Pd₆Au₂CdAg₃ in I4mm
functional: r2SCAN meta-GGA
remark: without LO-TO splitting
highest optical phonon frequency at Γ: 192 cm⁻¹

SrPdTe in F-43m, on the lattice of CaPdTe
functional: DFT (PBEsol)
remark: without LO-TO splitting
highest optical phonon frequency at Γ: 175 cm⁻¹

Lu₂AsBi in R-3m
functional: DFT (PBEsol)
remark: without LO-TO splitting
highest optical phonon frequency at Γ: 172 cm⁻¹

B₃As₂Sb in P3m1
functional: DFT (PBEsol)
remark: without LO-TO splitting
highest optical phonon frequency at Γ: 693 cm⁻¹

Ag₃Al₅ in P2/m
functional: PET-MAD-S 1.6 (machine-learned potential)
remark: without LO-TO splitting
highest optical phonon frequency at Γ: 306 cm⁻¹

M'-type YTaO₄, +1.5% shear strain between [010] and [100]
functional: HSE06 hybrid DFT
remark: without LO-TO splitting
highest optical phonon frequency at Γ: 827 cm⁻¹
expt.: unstrained YTaO4 (M' (modified monoclinic), P2/c): highest zone-centre phonon = 818 cm⁻¹ (powder, Raman-active modes only, Raman spectroscopy)

Ca₃Ga₂O₆ in I4/mmm
functional: r2SCAN meta-GGA
remark: without LO-TO splitting
highest optical phonon frequency at Γ: 702 cm⁻¹

Ca4NBiTe in Cmcm
functional: DFT (PBEsol)
remark: without LO-TO splitting
highest optical phonon frequency at Γ: 444 cm⁻¹

SnPb₄Se₂Te₃ in R3m
functional: PET-OMAD-S (machine-learned potential)
remark: without LO-TO splitting
highest optical phonon frequency at Γ: 141 cm⁻¹

HfRuTiSi₂ in I-4m2
functional: r2SCAN meta-GGA
remark: without LO-TO splitting
highest optical phonon frequency at Γ: 537 cm⁻¹

Ca₂CuO₄ in I4/mmm, on the lattice of Sr2CuO4
functional: DFT (PBEsol)
remark: without LO-TO splitting
highest optical phonon frequency at Γ: 575 cm⁻¹

Ca₂AuNi₂ in Immm
functional: PET-OMat-S (machine-learned potential)
remark: without LO-TO splitting
highest optical phonon frequency at Γ: 214 cm⁻¹

zinc-blende CdTe in F-43m
functional: PBEsol+D3
remark: without LO-TO splitting
highest optical phonon frequency at Γ: 158 cm⁻¹
expt.: highest zone-centre phonon = 141 cm⁻¹ (Raman scattering)

NbRh in P2/m, at 6 GPa
functional: DFT (PBEsol)
remark: without LO-TO splitting
highest optical phonon frequency at Γ: 228 cm⁻¹

Mn2N in P63/mmc, +2.4% biaxial strain in the (0001) plane
functional: HSE12s
remark: without LO-TO splitting
highest optical phonon frequency at Γ: 630 cm⁻¹

NbZr₂SiC₄ in P3m1
functional: r2SCAN meta-GGA
remark: without LO-TO splitting
highest optical phonon frequency at Γ: 721 cm⁻¹

Pb₂CdSnSe₄ in R3m
functional: AM05
remark: without LO-TO splitting
highest optical phonon frequency at Γ: 158 cm⁻¹

Sc4SbTe4 in C2/m
functional: r2SCAN meta-GGA
remark: without LO-TO splitting
highest optical phonon frequency at Γ: 230 cm⁻¹

Ru₅Cu in P-6m2
functional: MACE-MPA-0 (machine-learned potential)
remark: without LO-TO splitting
highest optical phonon frequency at Γ: 224 cm⁻¹

Sc₂GaAlN₄ in P3m1
functional: DFT (PBEsol)
remark: without LO-TO splitting
highest optical phonon frequency at Γ: 739 cm⁻¹

PdC₂ in Pa-3
functional: DFT (PBEsol)
remark: without LO-TO splitting
highest optical phonon frequency at Γ: 1417 cm⁻¹

In₄BiSb₃ in I4mm, at 1.5 GPa
functional: r2SCAN meta-GGA
remark: without LO-TO splitting
highest optical phonon frequency at Γ: 157 cm⁻¹

HfSeH2 in Pmn21
functional: DFT (PBEsol)
remark: without LO-TO splitting
highest optical phonon frequency at Γ: 1409 cm⁻¹

InGa2SbAs2 in Cm
functional: r2SCAN meta-GGA
remark: without LO-TO splitting
highest optical phonon frequency at Γ: 256 cm⁻¹